DFT results

InGa4As5 [Cm]
functional: MACE-MPA-0 (machine-learned potential)
VRH shear modulus G: 27.90 GPa
modulus of elasticity (Hill average): 72.23 GPa
Poisson's ratio (Hill): 0.295
empirically predicted hardness H_V: 4.212 GPa
polycrystalline P-wave velocity: 4.320 km s⁻¹
polycrystalline shear wave velocity: 2.331 km s⁻¹

hexagonal Gd2O3, +1.5% biaxial strain parallel to (10-10)
functional: PBEsol
total magnetic moment per atom: 2.80 μB/atom

KGdSSe [R3m], on the lattice of KLaSSe
functional: HSE06
maximum spin magnetic moment on a single atom: 6.869 Bohr magnetons

CsF6KSn [P312]
functional: PBEsol+D3(BJ)
remark: doubtful: it relaxed to a cell whose proportions differ from the given one's by over 8%
m_e*: 0.76 m_0

half-Heusler NiSbSc [F-43m]
functional: r²SCANh
calculated band gap: 0.65 eV
experiment: band gap = 0.38 eV (Arrhenius fit of resistivity)

CdPb3SSe3 [P4mm], -1% biaxial strain parallel to (001)
functional: r2SCAN
remark: doubtful: the k-mesh, or the interpolation on it, may be too coarse
nearest-neighbor distance averaged over all atoms: 2.891 Å
shortest Cd–neighbor distance in the first coordination shell: 2.740 Å

ordered Cs0.5Rb0.5NaCdO2 [C2], -2.4% biaxial strain parallel to (001)
functional: PBEsol
orientationally averaged effective hole mass (harmonic average): 1.324 m_0
E_strained − E_unstrained: 5.309 meV/atom
avg. in-plane stress (+ = tension): -1.840 GPa

CSi [P3m1]
functional: PBEsol
E_form: -0.27 eV per atom
experiment: CSi (phase not stated): formation enthalpy = -66.2 kJ/mol (298 K)

Ca2Cl6Pb [P-31m], -1.5% biaxial strain parallel to (0001)
functional: r²SCAN+D3(BJ)
E_strained − E_unstrained: 2.401 meV/atom
avg. in-plane stress (+ = tension): -0.794 GPa

Se2Zr, nanosheet
functional: r2SCAN
calculated band gap: 0.90 eV

TiCoCuAl [F-43m]
functional: PBEsol
E_form: -0.43 eV per atom

Kr [Im-3m]
functional: HSE06+D3
crystallographic density D_x: 2.505 g/cm^3
nearest-neighbor distance averaged over all atoms: 4.163 Å
unit-cell edge length a: 4.807 Å
minimum nearest-neighbour distance for Kr: 4.163 Å
experiment: Kr (fcc, Fm-3m): density = 3.07 g/cm³

Sr2RuPdZn [Imm2]
functional: MACE-MPA-0 (machine-learned potential)
V/N: 23.9 Å³ per atom

NiPbTi [F-43m], fixed TiPtPb cell
functional: LDA
maximum spin magnetic moment on a single atom: 0.000 Bohr magnetons
Poisson's ratio (Hill): 0.241
polycrystalline P-wave velocity: 3.652 km s⁻¹
polycrystalline shear wave velocity: 2.133 km s⁻¹
Debye temperature (elastic): 259.0 K

Ag2AlTi [Fm-3m], fixed TiCu2Al cell
functional: PBEsol
compression modulus: 299 GPa

Co4GePtSi4V2 [I4mm], P = 10 GPa
functional: SOGGA
near-Fermi-level density of states (DOS, window half-width ≈ 0.4 eV): 0.688 states/eV per atom
spin polarisation in the vicinity of the Fermi level: 7.54 %
maximum spin magnetic moment on a single atom: 0.395 Bohr magnetons

C2H10N2OTe3W [P21/c]
functional: rVV10
calculated band gap: 1.17 eV

Ba2MgSrTe4 [P2/m]
functional: r2SCAN
polycrystalline shear wave velocity: 1.934 km s⁻¹
Debye temperature (elastic): 191.1 K

HfIn4Sc [F-43m]
functional: PBEsol
compression modulus: 83 GPa

In5LiS4Se4 [P-42m]
functional: evGW0@r²SCAN
calculated band gap: 2.39 eV

BMg3N3 [P4/mmm], +1.5% biaxial strain in (100), no Poisson relaxation
functional: HSE06
nearest-neighbor distance averaged over all atoms: 1.763 Å
shortest Mg–neighbor distance in the first coordination shell: 2.042 Å
maximum distance from Mg to its first-shell neighbors: 2.273 Å

Ag2Se2SiTe2Zn [C2]
functional: HSE12
calculated minimum direct band gap: 1.508 eV

O8Ti3V [Immm]
functional: MS-PBEl
maximum spin magnetic moment on a single atom: 0.977 Bohr magnetons

Br7STa3 [Cm]
functional: HSE12
calculated band gap: 1.88 eV